triclinic C<sub>11</sub>H<sub>13</sub>ClN<sub>2</sub>O [P-1, No. 2], +0.5% uniaxial strain along [100]
functional: DFT (LDA)
computed E<sub>g</sub> (direct): 3.238 eV

C6H4F4Br2P2 [P-1], at 3 GPa
functional: r2SCAN+D3(BJ)
computed E<sub>g</sub> (direct): 3.082 eV

orthorhombic LaTaN<sub>2</sub>O [Fmmm, No. 69], +1.5% biaxial strain in the (100) plane
functional: hybrid DFT (HSE06)
computed E<sub>g</sub> (direct): 1.635 eV
E<sub>strain</sub>: 9.125 meV per atom
mean in-plane normal stress in the tension-positive convention: 7.580 GPa
observed: unstrained LaTaN2O (alloy, Imma): band gap 2.0 eV (optical measurement)

tetragonal BeCd<sub>4</sub>Te<sub>5</sub> [I-4, No. 82]
functional: DFT-PBEsol
computed E<sub>g</sub> (direct): 1.081 eV

rhombohedral KNCO [R3m, No. 160]
functional: DD-RSH-CAM
computed E<sub>g</sub> (direct): 9.246 eV

monoclinic Sr<sub>2</sub>LaTaO<sub>6</sub> [C2/m, No. 12]
functional: DD-r2SCANH
computed E<sub>g</sub> (direct): 6.294 eV

monoclinic C<sub>3</sub>H<sub>6</sub>N<sub>2</sub>S [P2<sub>1</sub>/c, No. 14], at 2 GPa
functional: HISS
computed E<sub>g</sub> (direct): 5.340 eV

orthorhombic CaGaF<sub>5</sub> [Immm, No. 71]
functional: hybrid DFT (HSE06)
computed E<sub>g</sub> (direct): 8.414 eV

tetragonal LiO<sub>2</sub>Br [P4<sub>2</sub>/ncm, No. 138]
functional: HSE06+D3
computed E<sub>g</sub> (direct): 3.171 eV

monoclinic C<sub>12</sub>H<sub>32</sub>N<sub>2</sub>Se<sub>9</sub> [C2, No. 5]
functional: HSE06+D3(BJ)
computed E<sub>g</sub> (direct): 2.580 eV
m<sub>h</sub>* (harmonic average over directions): 3.446 mₑ
G<sub>H</sub>: 2.68 GPa
Young's modulus E in the Hill approximation: 7.26 GPa
Poisson's ratio (Voigt–Reuss–Hill average): 0.353

monoclinic BaPbTiSe<sub>4</sub> [P2<sub>1</sub>/m, No. 11]
functional: hybrid DFT (HSE06)
computed E<sub>g</sub> (direct): 2.617 eV

SnSi2O6 [C222]
functional: DFT (LDA)
computed E<sub>g</sub> (direct): 3.218 eV

MgSc2SiSe6 [R-3]
functional: GW (G0W0@r2SCAN)
computed E<sub>g</sub> (direct): 1.697 eV

cubic BeO<sub>2</sub> [Pa-3, No. 205]
functional: HSE12s
computed E<sub>g</sub> (direct): 7.762 eV

Y2TaNbO8 [P2]
functional: TASK
computed E<sub>g</sub> (direct): 4.731 eV

BaSrAl4S4Se4 [C222]
functional: r2SCANh
computed E<sub>g</sub> (direct): 4.453 eV